Simulation summary

BEEF-vdW run on NiRhP (P4/nmm), (100) surface, film thickness 5.2 Å finished: E_vac − E_VBM = 5.15 eV
DSH run on MnGa2Se4 (I-4), Ag substituting for Mn, 1 in 5 finished: calculated width of the largest electronic gap close to E_F = 2.060 eV, total magnetization of the cell = 19 Bohr magnetons, highest spin moment of any atom = 4.646 Bohr magnetons; vs observed: undoped MnGa2Se4 (I-4): band gap 2.5 eV (single crystal, 298 K, optical absorption edge)
RPA@r2SCAN run on ZrHfH4S4 (C2/m) finished: formation energy per atom = -1.07 eV atom⁻¹
PBEsol run on Gd4RbCs3Se8 (R-3m) finished: elastic modulus C33 = 71.05 GPa, elastic modulus C44 = 23.17 GPa, maximum phonon frequency at Γ (simulation cell) = 165.7 cm^-1, highest spin moment of any atom = 6.941 Bohr magnetons, RbGdSe2–CsGdSe2 mixing energy (R-3m endmembers as reference) = 3.372 meV atom⁻¹, ν_VRH = 0.255
PBEsol run on NbCo3, (0001) film, about 14 Å thick, with Ir for the outermost Co finished: density of states within about 0.2 eV of the Fermi energy = 1.012 states/eV per atom
r2SCAN+rVV10 run on Pd2Ni6N (Fm-3m), (111) surface, 12.7 Å film finished: work function Φ = 5.27 eV
r2SCAN+SOC run on Co3Mn (R-3m), (0001) surface, film thickness 3.9 Å finished: work function Φ = 4.75 eV
r2SCAN run on CaRh2GaGe (P4/nmm), (100) surface, 6.2 Å film finished: work function Φ = 4.14 eV